copper zinc tin oxide Cu$_{2}$ZnSnO$_{4}$ (P-3m1)
functional: MACE-MPA-0 (machine-learned potential)
shear modulus (Hill average): 30.50 GPa
Young's modulus (Hill average): 83.99 GPa
elastic constant C11: 141.7 GPa
elastic constant C12: 73.73 GPa
elastic constant C13: 91.05 GPa
elastic constant C33: 294.0 GPa

FeNi2 (Cmcm)
functional: EAM (force field)
shear modulus (Hill average): 129.4 GPa
Young's modulus (Hill average): 331.8 GPa
highest zone-centre vibration of the computed cell: 448.2 cm⁻¹
energy relative to the I4/mmm order: 19.83 meV/atom

Zn$_{2}$SeTe (P-4m2)
functional: GGA-PBEsol
shear modulus (Hill average): 25.69 GPa
Young's modulus (Hill average): 66.96 GPa
elastic constant C11: 98.25 GPa
elastic constant C12: 27.35 GPa
elastic constant C13: 45.72 GPa

InGaAlN3 (Cm)
functional: SevenNet-0 (machine-learned potential)
shear modulus (Hill average): 78.27 GPa
Young's modulus (Hill average): 202.8 GPa

lead germanide PbGe (F-43m)
functional: MACE-MPA-0 (machine-learned potential)
shear modulus (Hill average): 10.88 GPa
Young's modulus (Hill average): 29.10 GPa
elastic constant C11: 39.24 GPa
elastic constant C12: 25.04 GPa
elastic constant C44: 14.48 GPa

cubic SrMoO$_{3}$ (Pm-3m)
functional: SevenNet-0 (machine-learned potential)
shear modulus (Hill average): 23.45 GPa
Young's modulus (Hill average): 66.96 GPa
elastic constant C11: 171.0 GPa
elastic constant C12: 146.1 GPa
elastic constant C44: 35.76 GPa
Poisson's ratio (Hill average): 0.428
expt.: shear modulus 70 GPa (cubic perovskite)

Cs$_{2}$GeI$_{6}$ (Fm-3m), constrained to the Cs$_{2}$SnI$_{6}$ lattice
functional: MACE-MPA-0+D3(BJ) (machine-learned potential)
shear modulus (Hill average): 3.31 GPa
Young's modulus (Hill average): 8.94 GPa
elastic constant C11: 12.69 GPa
elastic constant C12: 8.49 GPa
elastic constant C44: 4.50 GPa
Poisson's ratio (Hill average): 0.349

LiHTe (Pmc2$_{1}$)
functional: SevenNet-0 (machine-learned potential)
shear modulus (Hill average): 8.86 GPa
Young's modulus (Hill average): 22.95 GPa
Poisson's ratio (Hill average): 0.294
longitudinal speed of sound in a polycrystal: 2.973 km/s
transverse speed of sound in a polycrystal: 1.605 km/s
elastic Debye temperature: 190.9 K

gold copper vanadium sulfide AuCuV$_{2}$S$_{4}$ (P-6m2)
functional: PET-OMat-S (machine-learned potential)
shear modulus (Hill average): 40.57 GPa
Young's modulus (Hill average): 105.7 GPa
elastic constant C11: 122.0 GPa
elastic constant C12: 23.27 GPa
elastic constant C13: 76.26 GPa
elastic constant C33: 357.0 GPa

Pd$_{2}$AuAg intermetallic (Fm-3m)
functional: LDA
shear modulus (Hill average): 34.19 GPa
Young's modulus (Hill average): 96.74 GPa
elastic constant C11: 191.4 GPa
elastic constant C12: 188.2 GPa
elastic constant C44: 106.4 GPa
Poisson's ratio (Hill average): 0.415

cadmium mercury zinc telluride CdHg$_{2}$Zn$_{5}$Te$_{8}$ (Pm)
functional: Stillinger-Weber (force field)
shear modulus (Hill average): 19.29 GPa
Young's modulus (Hill average): 51.33 GPa
Poisson's ratio (Hill average): 0.330
longitudinal speed of sound in a polycrystal: 3.453 km/s
transverse speed of sound in a polycrystal: 1.739 km/s
elastic Debye temperature: 186.3 K

Te-I
functional: PET-OMat-S (machine-learned potential)
shear modulus (Hill average): 11.72 GPa
Young's modulus (Hill average): 30.31 GPa
elastic constant C11: 32.34 GPa
elastic constant C12: 15.58 GPa
elastic constant C13: 20.73 GPa
elastic constant C33: 48.94 GPa
expt.: shear modulus 16 GPa (trigonal), Young's modulus 41 GPa, C11 32.6 GPa (at room temperature, on a single crystal), C12 9 GPa (single crystal, 293 K, ultrasonic), C13 26 GPa, C33 70.8 GPa (trigonal, single crystal, 298 K)